DFT results

## Ba4GeSb in C2/c, No. 15
r²SCAN results
average volume per atom: 44.5 Å3/atom

## BaSrLaBiO6 in P-1
r²SCAN results
average volume per atom: 16.5 Å3/atom

## Na2ClF6 in P21/c, No. 14
r²SCAN results
average volume per atom: 13.8 Å3/atom

## Pd8Bi3Te in Cm, No. 8
r²SCAN results
average volume per atom: 20.2 Å3/atom

## GaHf4S8 in R-3m, No. 166
r²SCAN results
average volume per atom: 24.4 Å3/atom

## La3Y5Se8 in R-3m, No. 166
r2SCAN+rVV10 results
average volume per atom: 25.3 Å3/atom

## LaPt2In7 in I4/mmm, No. 139
r²SCAN results
average volume per atom: 23.7 Å3/atom

## AgBi5S8 in F-43m, No. 216
r2SCAN+rVV10 results
average volume per atom: 27.6 Å3/atom

## Hf4CoSi in I422
r²SCAN results
average volume per atom: 18.3 Å3/atom

## YPdCu2Ga4 in R-3m
r²SCAN results
average volume per atom: 16.4 Å3/atom

## Y2ThSi4 in Immm, No. 71
r²SCAN results
average volume per atom: 21.1 Å3/atom

## K2BaBiH in P4/mmm
r2SCAN+rVV10 results
average volume per atom: 31.7 Å3/atom

## Y2PdAl6Si4 in R-3m, No. 166
r²SCAN results
average volume per atom: 19.4 Å3/atom

## Ni2Sc3B2N3 in I4/mmm, No. 139
r²SCAN results
average volume per atom: 10.3 Å3/atom

## La2SiC in P1, No. 1
r²SCAN results
average volume per atom: 24.1 Å3/atom

## CeCd2 in P6/mmm, No. 191
r²SCAN results
average volume per atom: 25.5 Å3/atom

## TiPd2Au6 in C2/m, No. 12
r²SCAN results
average volume per atom: 16.6 Å3/atom

## BaAlSi in P63/mmc, No. 194
r²SCAN results
average volume per atom: 27.9 Å3/atom

## In4GaI5 in I4/m
r2SCAN+rVV10 results
average volume per atom: 39.4 Å3/atom

## LiUBr6 in C2/c
r2SCAN+rVV10 results
average volume per atom: 31.0 Å3/atom

## Fe3Pd4Au in Pmma
r²SCAN results
average volume per atom: 14.4 Å3/atom

## K2VW3O12 in C2/m, No. 12
r2SCAN+U results
average volume per atom: 14.7 Å3/atom

## Au7Al in Fm-3m, No. 225
r²SCAN results
average volume per atom: 17.2 Å3/atom

## Tl2PbZnBr6 in P1, No. 1
r2SCAN+rVV10 results
average volume per atom: 34.3 Å3/atom

## aluminum selenide in Cc, No. 9
r2SCAN+rVV10 results
average volume per atom: 24.7 Å3/atom
experimental value: volume 24.63 Å³/atom (diffraction)

## Cs2Y7CBr18 in R-3, No. 148
r2SCAN+rVV10 results
average volume per atom: 31.4 Å3/atom

## MgTaTeO6 in P-31c
r²SCAN results
average volume per atom: 12.0 Å3/atom

## RbAgBiF5 in C2/c, No. 15
r²SCAN results
average volume per atom: 19.8 Å3/atom

## La5Y3Sb8 in R-3m, No. 166
r2SCAN+rVV10 results
average volume per atom: 32.8 Å3/atom

## NaZnCl3 in C2/c
r2SCAN+rVV10 results
average volume per atom: 24.9 Å3/atom

## C20H10Br2N2 in C2/c, No. 15
r2SCAN+rVV10 results
average volume per atom: 10.8 Å3/atom

## B2 MgAu
r²SCAN results
average volume per atom: 17.5 Å3/atom
experimental value: volume 17.31 Å³/atom (diffraction)